Calculated properties

| Compound | Space group | System | expt. | Functional | Remark | Result |
|---|---|---|---|---|---|---|
| LiInV2O7 | C2 | - | - | r2SCAN | - | maximum local spin moment 0.000 μ_B |
| L12 Ni₃Mn | Pm3̄m | - | saturation moment per atom = 1.1 μB (Cu3Au type, 0 K, ordered state) | PBEsol | - | magnetic moment 1.16 μ_B/atom |
| SrNb₃C₆ | R3m | lattice fixed to that of SrNb₃O₆ | - | PBE | - | calculated bandgap 0.00 eV |
| MgS | P6₃mc | (112̄0)-plane biaxial strain: -0.75% | unstrained MgS (Fm-3m): highest zone-centre phonon = 240 cm⁻¹ (infrared spectroscopy) | PBEsol | without LO-TO splitting | ω_max(Γ) 395 1/cm |
| M-type LuTaO4 | C2/c | - | LuTaO4 (phase not stated): density = 9.75 g/cm³ | PBE | - | a 6.940 Å; lattice constant b 10.88 Å; lattice constant c 5.050 Å; ρ 9.700 g/cm3; avg. NN distance rNN 1.968 Å; cell angle beta (conventional cell) 131.1 degrees |
| TaTe4 | P4/mcc | - | - | PET-OMAD-S (machine-learned potential) | - | Hill shear modulus 21.98 GPa; E_VRH 54.23 GPa; C11 80.93 GPa; C12 10.31 GPa; C13 9.68 GPa; C33 84.22 GPa |
| Pb₂TiSnO₆ | P4/mmm | 33% unlike-species pairs, P4/mmm ordering | - | PBE | - | calculated bandgap 1.85 eV |
| HfPd2NiSi4 | Pm | - | - | r2SCAN | - | ΔHf -0.36 eV/atom |
| HfGeSi₄N₈ | Pm | - | - | PBEsol | - | hole effective mass mh* harmonically averaged over directions 1.246 mₑ |
| AgInBi2 | Immm | - | - | PBE | - | volume 28.7 Å³ per atom |
| TiSiC₂ | Ima2 | - | - | GLLB-SC | - | hole effective mass mh* harmonically averaged over directions 1.478 mₑ |
| zinc blende InSb | F4̄3m | - | bulk modulus = 47.4 GPa (zincblende) | PET-MAD-S 1.6+D3(BJ) (machine-learned potential) | - | bulk elastic modulus 45 GPa |
| GeSi5 | P3m1 | at 4 GPa | - | Tersoff (force field) | - | volume 19.7 Å³ per atom |
| B1 BaS | - | under uniaxial strain of +1% in the [110] direction | unstrained BaS (NaCl type, Fm-3m): smallest direct gap = 3.94 eV (single crystal, 2 K, direct gap at X point) | B3LYP | - | calculated lowest direct bandgap 3.746 eV |
| corundum-type In2O3 | R-3c | - | formation enthalpy = -925.92 kJ/mol, or -1.9193 eV/atom (α, 298 K) | PBE | - | ΔHf -1.50 eV/atom |
| CsCl-type HgMn | Pm-3m | - | volume = 18.21 Å³/atom (diffraction) | PBEsol | - | volume 16.9 Å³ per atom |
| WMo₃Te₈ | Imm2 | - | - | LDA | doubtful: it includes the strain energy of another functional's geometry | ΔHf -0.15 eV/atom |
| Mo2Ga5 | P4/mbm | +5.4% shear strain between [100] and [001] | - | PBE | - | calculated bandgap 0.00 eV |
| alpha-MgCl₂ | - | - | band gap = 7.5 eV (estimated from Cl K X-ray emission and absorption spectra) | LDA | - | calculated bandgap 5.20 eV |
| FeCoNi | I4mm | +2% biaxial strain in the (100) plane, other dimensions held | - | LDA | - | electronic DOS in a window of about ±0.2 eV centered on the Fermi energy 1.253 states/eV per atom; Fermi-surface average of vF 2.402 10⁵ m/s; spin polarization near the Fermi level -67.98 %; maximum local spin moment 2.546 μ_B |
| CuHf | Pm3̄m | - | - | LDA | - | Fermi-surface average of vF 2.756 10⁵ m/s; maximum local spin moment 0.000 μ_B |
| Nb₄CN₃ | P6̄m2 | - | - | PET-OMat-S (machine-learned potential) | - | volume 11.4 Å³ per atom |
| Ag₃Mg₅ | Amm2 | - | - | PET-OMat-S (machine-learned potential) | - | Hill shear modulus 19.67 GPa; E_VRH 52.24 GPa; VRH Poisson's ratio 0.328; longitudinal wave speed cL in a polycrystal 4.042 km s⁻¹; vt (polycrystal) 2.045 km s⁻¹; Debye temperature from elastic wave velocities 252.9 K |
| Cu2PbNP | P4/mmm | at 6 GPa | - | PET-OMat-S (machine-learned potential) | - | volume 15.3 Å³ per atom |
| NbMoS4 | P-6m2 | +1% uniaxial strain along [11-20] | - | GFN1-xTB (tight binding) | - | electronic DOS in a window of about ±0.2 eV centered on the Fermi energy 0.749 states/eV per atom; strain energy 0.682 meV atom⁻¹; uniaxial stress σ (positive in tension) 1.141 GPa |
| Mg₆TeSO₁₂ | R3̄ | - | - | PBEsol | without LO-TO splitting | ω_max(Γ) 799 1/cm |
| CuPt-ordered In2AsSb | R3m | - | - | optB88-vdW | - | C44 17.75 GPa; VRH Poisson's ratio 0.291; empirical-model Hv 2.982 GPa; longitudinal wave speed cL in a polycrystal 3.564 km s⁻¹; vt (polycrystal) 1.934 km s⁻¹; Debye temperature from elastic wave velocities 199.2 K |
| La5Pb3 | P63/mcm | -1.2% biaxial strain in the (0001) plane | - | PBE | - | calculated bandgap 0.00 eV |
| Cu3Au-type MnZn₃ | - | magnetic ordering: ferromagnetic | - | r2SCAN | doubtful: it includes the strain energy of another functional's geometry | ΔHf -0.09 eV/atom |
| HfTi₂N₃ | P2/m | - | - | PBE | - | volume 10.4 Å³ per atom |
| Zr₃Si₄C₃Ge₄ | R3m | - | - | PBEsol | - | electronic DOS in a window of about ±0.4 eV centered on the Fermi energy 0.442 states/eV per atom |
| NiSi | Pmmn | - | - | r2SCAN | - | electronic DOS in a window of about ±0.2 eV centered on the Fermi energy 0.271 states/eV per atom; Fermi-surface average of vF 6.050 10⁵ m/s |